{"formula": "CdGa2GeAs4", "sg": "I-42m", "xc": "Boltzmann equation in r2SCAN+rVV10", "share of the lattice thermal conductivity that is tunnelling between modes at 300 K by the Boltzmann equation in r2SCAN [%]": 0.95, "ratio of the best direction's lattice thermal conductivity to the worst's at 300 K by the Boltzmann equation in r2SCAN": 1.08, "lattice thermal conductivity in its worst direction at 300 K by the Boltzmann equation in r2SCAN [W/(m K)]": 11.73, "mean width of the phonons, as a share of their frequency, at 300 K by the Boltzmann equation in r2SCAN [%]": 0.84, "mean lattice thermal conductivity in r2SCAN with dispersion forces at 300 K [W/(m K)]": 12.33}
{"formula": "orthorhombic MgGeN2", "sg": "Pna21", "xc": "Boltzmann equation in the hybrid HSE06", "share of the lattice thermal conductivity that is tunnelling between modes at 300 K by the Boltzmann equation in HSE06 [%]": 0.43, "ratio of the best direction's lattice thermal conductivity to the worst's at 300 K by the Boltzmann equation in HSE06": 1.08, "lattice thermal conductivity in its worst direction at 300 K by the Boltzmann equation in HSE06 [W/(m K)]": 64.18, "mean width of the phonons, as a share of their frequency, at 300 K by the Boltzmann equation in HSE06 [%]": 0.41, "mean lattice thermal conductivity at 300 K by the Boltzmann equation in HSE06 [W/(m K)]": 67.00, "mean lattice thermal conductivity in HSE06 at 300 K in grains of 20 nm [W/(m K)]": 10.27}
{"formula": "YPdPt4", "sg": "F-43m", "xc": "DFT-r2SCAN", "magnetic moment [μB/atom]": 0.0}
{"formula": "RbSbB2O6", "sg": "Pmn2_1", "xc": "DFT-HSE06", "volume [Å³/atom]": 13, "experiment": "RbSbB2O6 (Cc): volume = 12.67 Å³/atom (293 K, diffraction)"}
{"formula": "LaZnPO(0001)", "sg": "R-3m", "xc": "DFT-r2SCAN", "surface energy [J/m2]": 0.6}
{"formula": "MgCd2Te3", "sg": "Cc", "xc": "r2SCAN+rVV10", "density [g/cm³]": 5.12, "energy above competing phases [meV/atom]": 2, "cohesive energy [eV/atom]": 2.68}
{"formula": "Ag2CdSnTe4(101)", "sg": "I-4", "xc": "DFT-r2SCAN", "surface energy [J/m2]": 0.3}
{"formula": "Ba4AsSBr2", "sg": "P2/m", "case": "(111) surface", "xc": "r2SCAN+rVV10", "work function [eV]": 1.5}
{"formula": "monoclinic zirconium oxide", "xc": "PBE0, of the electrons alone, at long wavelengths", "birefringence": 0.082, "refractive index": 2.120, "experiment": "size of the birefringence = 0.07 (baddeleyite, greatest minus least index), refractive index = 2.2 (baddeleyite, at 589 nm)"}
{"formula": "TaW7", "sg": "P4/mmm", "xc": "r2SCAN+rVV10", "volume [Å³/atom]": 16}
{"formula": "In2SiTe", "sg": "I-42d", "xc": "HSE06+D3", "calculated band gap [eV]": 1.3}
{"formula": "Zn3WN4", "sg": "Pmn21", "xc": "r2SCAN+rVV10", "shear modulus [GPa]": 65, "Young's modulus [GPa]": 174}
{"formula": "Gd3Pd4", "sg": "R-3", "case": "(10-10) surface", "xc": "DFT-r2SCAN", "work function [eV]": 3.1}
{"formula": "Mg3Fe2O7", "sg": "Cmc21", "xc": "r2SCAN+U", "formation energy [eV/atom]": -2.1}
{"formula": "WMo2O6", "sg": "P4_2/mnm", "xc": "PBEsol+U, on the structure from r2SCAN+U", "electronic permittivity": 6.76}
{"formula": "Ca3SbBO3", "sg": "P6_3/mmc", "xc": "Boltzmann equation in r2SCAN", "share of the lattice thermal conductivity that is tunnelling between modes in r2SCAN at 300 K [%]": 9.60, "ratio of the best direction's lattice thermal conductivity to the worst's at 300 K by the Boltzmann equation in r2SCAN": 1.17, "lattice thermal conductivity in its worst direction at 300 K by the Boltzmann equation in r2SCAN [W/(m K)]": 2.59, "mean width of the phonons, as a share of their frequency, in r2SCAN at 300 K [%]": 4.5, "mean lattice thermal conductivity at 300 K by the Boltzmann equation in r2SCAN [W/(m K)]": 2.73}